Computed values

[SCAN] wurtzite BeO (space group P63mc): C33 = 505 GPa, C44 = 149 GPa, C66 = 169 GPa; vs measured: C33 491.6 GPa (wurtzite, 298 K, ultrasonic), C44 147.7 GPa (single crystal, 300 K), C66 167 GPa (from X-ray data)
[r²SCAN0] orthorhombic SbSeI (space group Pnma, No. 62): maximum phonon frequency at Γ with the non-analytical term correction = 240 cm^-1
[DFT-PBE] Bi7O5F11 (space group C2): average volume per atom = 15.7 Å³ per atom; vs measured: volume 14.85 Å³/atom (293 K, diffraction)
[r²SCAN0] Ni3(BO3)2 kotoite: average volume per atom = 9.0 Å³ per atom; vs measured: volume 9.07 Å³/atom (diffraction)